Computed values

Q: What does DFT-HSE06 give for CuSbS3 (P21/c)?
A: The calculated band gap is 1.74 eV.

Task: estimate the DFT-PBEsol result for YAuSi (P63mc, #186).
Answer: volume per atom 19.9 A^3/atom
In the lab, YAuSi (P63mc) shows a volume of 20.03 Å³/atom (diffraction).

Q: What does r2SCAN+rVV10 give for LaTaO4 (Pbcm, #57)?
A: The calculated smallest valence-to-conduction band separation at the same k-point is 3.17 eV.

Task: estimate the r2SCAN+rVV10 result for Ta4SeS (P4mm).
Answer: density 12.93 g/cm³, formation energy with respect to competing phases 30 meV atom⁻¹, atomization energy per atom 7.14 eV per atom and DOS at the Fermi level 0.59 per eV per atom

Task: estimate the DFT-r2SCAN result for MgPd5Te (P4/mmm, #123).
Answer: formation energy from the elements -0.47 eV per atom

Task: estimate the DFT-r2SCAN result for Ca4TeS3 (Pm-3m).
Answer: r2SCAN-BTE κl ∥ a at 300 K 5.61 W/mK, lattice thermal conductivity along the b axis at 300 K (BTE, r2SCAN) 5.61 W/mK, lattice thermal conductivity along the c axis at 300 K (BTE, r2SCAN) 5.61 W/mK, κ-weighted median phonon MFP (r2SCAN, BTE, 300 K) 26.4 nm, isotopically pure average lattice thermal conductivity at 300 K (r2SCAN, BTE) 5.73 W/mK and r2SCAN BTE 4ph share of heat-carrying phonon scattering at T = 300 K 14.3 %

Task: estimate the r2SCAN+rVV10 result for a CaMgZnP2(10-11) slab (P3m1, #156).
Answer: surface energy σ 0.74 J/m^2

Task: estimate the DFT-r2SCAN result for a CuZn2AlSe4(001) slab (I-42m, #121).
Answer: surface energy σ 0.57 J/m^2

Q: What does r2SCAN+rVV10 give for RbZnI3 (Cmc21, #36)?
A: The density is 4.33 g/cm³, the formation energy with respect to competing phases is 20 meV atom⁻¹ and the atomization energy per atom is 2.47 eV per atom.

Q: What does r2SCAN+U+rVV10 give for Rb3Mn2Cl7 (I4/mmm, #139)?
A: The density is 3.10 g/cm³ and the formation energy with respect to competing phases is -1 meV atom⁻¹.
Experimentally, it has a density of 3.01 g/cm³ (Sr3Ti2O7 type, immersion).

Q: What does DFT-HSE06 give for TlLaF4 (Pnma)?
A: The total magnetic moment per atom is 0.00 μ_B/atom.

Task: estimate the DFT-r2SCAN result for ordered Mg0.8Zn0.2Se (P21, #4).
Answer: incompressibility 52 GPa